Calculated properties

crystal, space group, system, functional, remark, result, measured
SrGeF6, R-3, -, r2SCAN+rVV10, -, compression modulus 23 GPa, -
rhombohedral Sr6YScB6O18, #148, -, r2SCAN meta-GGA, -, atomic volume 12.6 Å^3/atom, volume = 12.62 Å³/atom (diffraction)
CdSnSbP, I212121, -, r2SCAN meta-GGA, -, net spin moment 0.00 μB/atom, -
orthorhombic Ti2CaO4, #63, -, the RPA on the rivals' mixture (on r2SCAN's orbitals), -, RPA energy relative to competing phases 20 meV per atom, -
CdBe2Se3, Cmc21, "temperature: 900, bands: hse06, carriers: electrons, doping: 19", "derived from AMSET without the carriers' screening of phonons (r2SCAN's bands fitted to HSE06's, with spin-orbit coupling), and from the phonons' Boltzmann equation (r2SCAN+rVV10)", -, "ZT_max (n-type, T = 900 K, κ_ph scaled from 300 K) 0.104", -
MgVF5, C2/c, -, r2SCAN meta-GGA, -, ρ 3.31 g/cc; energy relative to competing phases 41 meV per atom; cohesive energy 5.01 eV per atom, -
chalcopyrite magnesium silicon diphosphide(110), -, -, r2SCAN+rVV10, -, ionization potential (IP) 5.66 eV, -
monoclinic SrCuSe2O6, #15, -, Boltzmann equation in r2SCAN+U, without scattering by spins, "maximum-to-minimum directional phonon thermal conductivity ratio at 300 K from r²SCAN+U 2.15; r2SCAN+U phonon thermal conductivity at 300 K in the direction of poorest heat conduction 1.66 W/m-K; directionally averaged κ_L at 300 K (BTE, r2SCAN+U) 2.78 W/m-K", -
monoclinic Bi14Cd8Ba11(100), #12, -, r2SCAN meta-GGA, perhaps lowered by a distortion, specific surface energy 0.43 J m-2, -
chalcopyrite CuBS2, -, -, r2SCAN meta-GGA, -, ρ 4.09 g/cc; energy relative to competing phases -16 meV per atom; cohesive energy 4.44 eV per atom, -
triclinic RuCaO4, #2, -, r2SCAN meta-GGA, -, net spin moment 0.00 μB/atom, -
Sr2Ca(BO3)2, C2/c, (20-1) surface, r2SCAN meta-GGA, -, ionization potential (IP) 5.00 eV, -